First-principles data

CuRhLa<sub>2</sub>C in #123 | GGA-PBEsol | elastic stiffness c33: 327.0 GPa | elastic stiffness c44: 19.66 GPa | orientationally averaged unscreened plasma frequency: 3.919 eV | intraband plasma frequency ω<sub>p</sub> (E ∥ ab): 3.732 eV | free-carrier plasma energy in the c direction: 4.269 eV | bulk resistivity × MFP, directional mean: 17.86 10⁻¹⁶ Ω m²
ZrY<sub>2</sub>As<sub>3</sub> in #139 | HISS | elastic stiffness c33: 240.6 GPa | elastic stiffness c44: 52.02 GPa | ν<sub>VRH</sub>: 0.220 | speed of sound (longitudinal, polycrystalline): 5.623 km/s | polycrystalline shear wave velocity: 3.370 km/s | Debye temperature derived from elastic moduli: 392.0 K
Ti<sub>3</sub>WSSe<sub>7</sub> in #156 | rVV10 | elastic stiffness c33: 41.19 GPa | elastic stiffness c44: 5.59 GPa | ν<sub>VRH</sub>: 0.308
ordered PbS<sub>0.8</sub>Se<sub>0.2</sub> in #139 | GGA-PBEsol | elastic stiffness c33: 145.5 GPa | elastic stiffness c44: 19.06 GPa | ν<sub>VRH</sub>: 0.267 | speed of sound (longitudinal, polycrystalline): 3.590 km/s | polycrystalline shear wave velocity: 2.024 km/s | Debye temperature derived from elastic moduli: 225.5 K
La2ZnO2 in I4/mmm | GGA-PBEsol | elastic stiffness c33: 74.97 GPa | elastic stiffness c44: 9.40 GPa | ν<sub>VRH</sub>: 0.328 | speed of sound (longitudinal, polycrystalline): 3.833 km/s | polycrystalline shear wave velocity: 1.938 km/s | Debye temperature derived from elastic moduli: 233.7 K
ordered Nb<sub>0.5</sub>Ta<sub>0.5</sub>S<sub>1.5</sub>Se<sub>0.5</sub> in #156 | rVV10 | elastic stiffness c33: 54.42 GPa | elastic stiffness c44: 14.53 GPa | ν<sub>VRH</sub>: 0.239
GaP in #136 | GGA-PBEsol | elastic stiffness c33: 165.0 GPa | elastic stiffness c44: 40.50 GPa | ν<sub>VRH</sub>: 0.292 | empirical-model Hv: 5.673 GPa | speed of sound (longitudinal, polycrystalline): 5.693 km/s | polycrystalline shear wave velocity: 3.088 km/s [experiment: GaP (F-43m): Poisson's ratio = 0.31 (single crystal), Knoop hardness = 8.24 GPa, longitudinal speed of sound = 6.33 km/s, transverse speed of sound = 3.75 km/s]
PbSi2Ge3 in P3m1 | GGA-PBEsol | elastic stiffness c33: 112.5 GPa | elastic stiffness c44: 25.16 GPa | ν<sub>VRH</sub>: 0.306 | speed of sound (longitudinal, polycrystalline): 4.233 km/s | polycrystalline shear wave velocity: 2.238 km/s | Debye temperature derived from elastic moduli: 257.6 K
LaAg4Zn2 in I4/mmm | GGA-PBEsol | elastic stiffness c33: 173.6 GPa | elastic stiffness c44: 22.80 GPa | ν<sub>VRH</sub>: 0.365 | speed of sound (longitudinal, polycrystalline): 3.799 km/s | polycrystalline shear wave velocity: 1.749 km/s | Debye temperature derived from elastic moduli: 222.2 K
Zn<sub>2</sub>GeTe<sub>4</sub> in #82 | GGA-PBEsol | elastic stiffness c33: 52.64 GPa | elastic stiffness c44: 26.03 GPa | ν<sub>VRH</sub>: 0.256 | speed of sound (longitudinal, polycrystalline): 3.334 km/s | polycrystalline shear wave velocity: 1.909 km/s | Debye temperature derived from elastic moduli: 205.5 K
CaAg2Sn3 in P6/mmm | HSE | elastic stiffness c33: 111.9 GPa | elastic stiffness c44: 1.09 GPa | ν<sub>VRH</sub>: 0.411 | speed of sound (longitudinal, polycrystalline): 3.207 km/s | polycrystalline shear wave velocity: 1.248 km/s | Debye temperature derived from elastic moduli: 142.5 K
ordered Mg<sub>0.4</sub>Zn<sub>0.6</sub>S<sub>0.2</sub>Se<sub>0.8</sub> in #160 | PBE0 | elastic stiffness c33: 108.5 GPa | elastic stiffness c44: 18.65 GPa | ν<sub>VRH</sub>: 0.323 | speed of sound (longitudinal, polycrystalline): 4.641 km/s | polycrystalline shear wave velocity: 2.372 km/s | Debye temperature derived from elastic moduli: 275.6 K